Calculated properties

formula  symmetry  system  method  remark  result  observed
Hf2ZrSnSe8  P3m1, #156  antimony at the selenium position (site 2 of 8), sublattice concentration 1/24  r2SCAN+D3(BJ)  -  a 3.788 Å; c 24.54 Å; average distance from the dopant site to its 3 nearest neighbors 2.919 Å; volume change per atom -0.645 %  -
Ba2VO4  P21/c, #14  -  hybrid DFT (HSE06)  -  a 6.144 Å; cell parameter along the b axis 7.668 Å; c 11.64 Å; β angle of the conventional unit cell 117.6 degrees  a = 6.019 Å (powder, Guinier XRD, on the paper's own axes)
NiPS  Pca21  -  DFT (r2SCAN)  -  a 5.524 Å; cell parameter along the b axis 5.565 Å; c 5.502 Å; ρ 4.780 g/cc; average nearest-neighbor distance 2.190 Å; smallest interatomic separation 2.145 Å  -
ordered Mg0.5Zn0.5Se  P3m1, #156  antimony at the selenium position (site 6 of 6), 16.7% Sb substitution  DFT (r2SCAN)  -  a 4.072 Å; c 21.08 Å; average distance from the dopant site to its 4 nearest neighbors 2.764 Å; volume change per atom 3.258 %  -
η-Ti3N2  R-3m, #166  -  DFT (r2SCAN)  -  a 2.997 Å; c 21.50 Å  -
Y3NiAl3Ge2  P-62m, #189  -  DFT (r2SCAN)  -  a 6.938 Å; c 4.161 Å; ρ 5.281 g/cc; average nearest-neighbor distance 2.704 Å; smallest interatomic separation 2.606 Å  a = 6.948, c = 4.157 Å (diffraction)
Sr2CN2ClBr  Cm  Ga substituting for C, 12.5% Ga  hybrid DFT (HSE06)  -  a 9.945 Å; cell parameter along the b axis 4.295 Å; c 7.503 Å; average distance from the dopant site to its 2 nearest neighbors 1.757 Å; volume change per atom 1.352 %  -
β-AgGaO2  -  selenium at the oxygen position (3-fold site), sublattice concentration 1/16  hybrid DFT (HSE06)  -  a 5.596 Å; cell parameter along the b axis 7.283 Å; c 5.633 Å; average distance from the dopant site to its 2 nearest neighbors 2.375 Å; volume change per atom 3.870 %  -
Hf3Ti4C2N5  R3m, #160  zirconium at the hafnium position (site 2 of 3), 11.1% Zr substitution  DFT (r2SCAN)  -  a 3.121 Å; c 53.15 Å; average distance from the dopant site to its 6 nearest neighbors 2.246 Å; volume change per atom 0.135 %  -
tetragonal GeO2  -  gold at the germanium position, sublattice concentration 1/8  DFT (r2SCAN)  -  a 4.501 Å; c 2.889 Å; average distance from the dopant site to its 6 nearest neighbors 2.023 Å; volume change per atom 4.827 %  -
MoP  P3m1  Bi substituting for Mo, 1 in 18  DFT (r2SCAN)  -  a 3.283 Å; c 3.200 Å; average distance from the dopant site to its 6 nearest neighbors 2.669 Å; volume change per atom 3.550 %  -
TaGaOCl4  C2, #5  -  r2SCAN+rVV10  -  a 12.22 Å; cell parameter along the b axis 3.872 Å; c 7.060 Å; ρ 4.256 g/cc; average nearest-neighbor distance 2.302 Å; β angle of the conventional unit cell 107.4 degrees  -
ordered ZnSe0.25Te0.75  P-43m, #215  arsenic at the selenium position, sublattice concentration 1/4  DFT (r2SCAN)  -  a 5.996 Å; average distance from the dopant site to its 4 nearest neighbors 2.410 Å; volume change per atom -0.406 %  -
ordered GeS0.125Se0.75Te0.125  P1, #1  -  DFT-PBEsol  -  a 3.932 Å; cell parameter along the b axis 6.972 Å; c 13.58 Å  -
Zr5Te6  P-3m1, #164  titanium at the zirconium position (site 4 of 4), sublattice concentration 1/15  DFT (r2SCAN)  -  a 11.80 Å; c 7.114 Å; average distance from the dopant site to its 11 nearest neighbors 3.222 Å; volume change per atom -0.652 %  -
ZrNbO4F  P2221, #17  nitrogen at the oxygen position (next to 1 Nb), sublattice concentration 1/16  DFT (r2SCAN)  -  a 4.151 Å; cell parameter along the b axis 6.211 Å; c 7.275 Å; mean shortest interatomic distance from the doping site 1.878 Å; volume change per atom 0.501 %  -
tetradymite (Bi2Te2S)  R-3m, #166  antimony at the bismuth position, sublattice concentration 1/14  HSE06+D3  -  a 4.230 Å; c 30.37 Å; average distance from the dopant site to its 6 nearest neighbors 2.976 Å; volume change per atom -0.230 %  -
In2HfCl2Br4  C2/m  -  hybrid DFT (HSE06)  -  a 12.79 Å; cell parameter along the b axis 7.570 Å; c 7.715 Å; ρ 4.400 g/cc; average nearest-neighbor distance 2.725 Å; β angle of the conventional unit cell 126.2 degrees  -
bcc Cr  -  palladium substitutional, sublattice concentration 1/32  DFT-PBEsol  doubtful  a 2.829 Å; average distance from the dopant site to its 8 nearest neighbors 2.539 Å; volume change per atom 1.521 %  -
Bi3InS6  Cm  -  r2SCAN+D3(BJ)  -  a 6.854 Å; cell parameter along the b axis 3.958 Å; c 18.68 Å  -
RuWO5  Pmma  -  DFT (r2SCAN)  -  a 3.852 Å; cell parameter along the b axis 3.726 Å; c 12.63 Å; ρ 6.686 g/cc; average nearest-neighbor distance 1.857 Å; smallest interatomic separation 1.729 Å  -
LiNbO3-type MgTiO3  -  calcium at the titanium position, sublattice concentration 1/8  hybrid DFT (HSE06)  -  a 5.107 Å; c 13.99 Å; average distance from the dopant site to its 3 nearest neighbors 2.230 Å; volume change per atom 3.898 %  -
ScSb  P63/mmc  -  DFT (r2SCAN)  -  a 4.160 Å; c 13.73 Å  -
K2PuCl6  C2/m, #12  sulfur at the chlorine position (2-fold site), sublattice concentration 1/24  DFT-PBEsol  -  a 12.48 Å; cell parameter along the b axis 7.161 Å; c 7.365 Å; mean shortest interatomic distance from the doping site 2.389 Å; volume change per atom -0.797 %  -
Sn4PtS10  P-3m1, #164  selenium at the sulfur position (site 3 of 5), sublattice concentration 1/30  r2SCAN+D3(BJ)  -  a 3.639 Å; c 29.02 Å; average distance from the dopant site to its 3 nearest neighbors 2.670 Å; volume change per atom 0.480 %  -
Ga3AlN3P  Pm, #6  -  DFT (r2SCAN)  -  a 5.426 Å; cell parameter along the b axis 3.321 Å; c 5.804 Å  -
Ba4GaTaO8  Cmmm, #65  rubidium at the barium position (site 1 of 2), 12.5% Rb substitution  DFT (r2SCAN)  -  a 5.732 Å; cell parameter along the b axis 13.37 Å; c 5.744 Å; average distance from the dopant site to its 9 nearest neighbors 2.916 Å; volume change per atom 0.305 %  -
TaNi2Te2  Pnma, #62  -  r2SCAN+D3(BJ)  -  a 6.408 Å; cell parameter along the b axis 3.557 Å; c 17.16 Å; ρ 9.402 g/cc; average nearest-neighbor distance 2.499 Å; mean spacing of neighbouring layers 8.579 Å  a = 6.488, b = 3.566, c = 17.014 Å (diffraction, on the paper's own axes)
WAlO4  C2/m, #12  sodium at the aluminum position, sublattice concentration 1/6  DFT (r2SCAN)  -  a 9.170 Å; cell parameter along the b axis 5.846 Å; c 4.586 Å; average distance from the dopant site to its 6 nearest neighbors 2.171 Å; volume change per atom 3.361 %  -
ordered AlP0.25As0.75  P-4m2, #115  silicon at the phosphorus position, sublattice concentration 1/4  DFT (r2SCAN)  -  a 3.975 Å; c 11.38 Å; average distance from the dopant site to its 4 nearest neighbors 2.450 Å; volume change per atom 0.891 %  -
ZrGaAl2  I4/mmm  Sn substituting for Ga, 1 in 9  DFT (r2SCAN)  -  a 3.928 Å; c 9.149 Å; average distance from the dopant site to its 12 nearest neighbors 2.977 Å; volume change per atom 1.096 %  -
La2Pd4ZnAl3  C222, #21  gallium at the aluminum position (4-fold site), sublattice concentration 1/9  DFT (r2SCAN)  -  a 6.079 Å; cell parameter along the b axis 6.471 Å; c 9.991 Å; average distance from the dopant site to its 4 nearest neighbors 2.587 Å; volume change per atom -0.070 %  -